Computed values

Within r2SCAN+rVV10, La2HfC2 (lanthanum hafnium carbide) (space group P-3m1) is found to have an enthalpy of formation of -0.47 eV atom⁻¹.
Mn3SnSe5 (manganese tin selenide) (space group C2221) was studied in r2SCAN+rVV10, where its enthalpy of formation equals -0.71 eV atom⁻¹.
Sc3VC4 (space group Immm) was studied in DFT-r2SCAN, where its calculated bandgap energy equals 0.00 eV.
Within r2SCAN+rVV10, ordered Cs0.2K0.8Br (space group I4/m) is found to have a calculated smallest direct gap of 4.81 eV.
In the lab, SrCrO4 (P21/c) shows a density of 3.75 g/cm³ (powder). Within r2SCAN+rVV10, scheelite-type SrCrO4 is found to have a D_calc of 4.14 g/cm^3, an energy above the convex hull of competing phases of 10 meV/atom and a cohesive energy of 5.43 eV atom⁻¹.
Within DFT-r2SCAN, Mg2Ti3N5 (space group I41/a) is found to have a D_calc of 4.51 g/cm^3, an energy above the convex hull of competing phases of -2 meV/atom, a cohesive energy of 5.79 eV atom⁻¹ and a N(E_F) of 0.22 per eV per atom.
Within DFT-r2SCAN, Mn4WS8 (manganese tungsten sulfide) (space group Cm) (remark: the magnetic order is undecided) is found to have a largest local moment of 4.02 μB and a J_s of 0.00 T.
Within r2SCAN+rVV10, CdMn2O4 (space group I41/amd) is found to have a volume of 11.8 Å^3/atom.
GdReC2 (space group P63/mmc) was studied in DFT-r2SCAN, where its volume equals 12.3 Å^3/atom.
In experiments on NaPO3 (P21/c), the volume is 13.12 Å³/atom (diffraction). Within DFT-r2SCAN, NaPO3 (space group C2/c) is found to have a volume of 11.8 Å^3/atom.
ScGe (scandium germanide) (space group Cmcm) was studied in DFT-PBE, where its volume equals 19.3 Å^3/atom.
Within DFT-r2SCAN, LaMn2Ir4Si2 (lanthanum manganese iridium silicide) (space group I4/mmm) is found to have a largest local moment of 3.77 μB, a J_s of 0.00 T, an absolute spin polarisation at the Fermi level of 0.0 % and an energy advantage of parallel spin alignment over the best alternative arrangement of -89.6 meV per magnetic atom.
GdNb2B2H4 (space group Cmmm) was studied in DFT-r2SCAN, where its shear modulus μ equals 101 GPa and its modulus of elasticity in tension equals 254 GPa.
Within r2SCAN+U, Na2SrV3O9 (sodium strontium vanadium oxide) (space group P21/c) (remark: the magnetic order is undecided) is found to have a net spin moment of 0.07 Bohr magnetons per atom.
RbInCrF4 (rubidium indium chromium fluoride) (space group Cm) was studied in DFT-r2SCAN, where its net spin moment equals 0.00 Bohr magnetons per atom.
Hf2SnO6 (hafnium tin oxide) (space group Pnnm) was studied in an optimally tuned hybrid (PBE-based, with a spin-orbit correction), where its excess of the minimum direct energy gap over E_g as predicted by the optimally tuned hybrid equals 0.00 eV.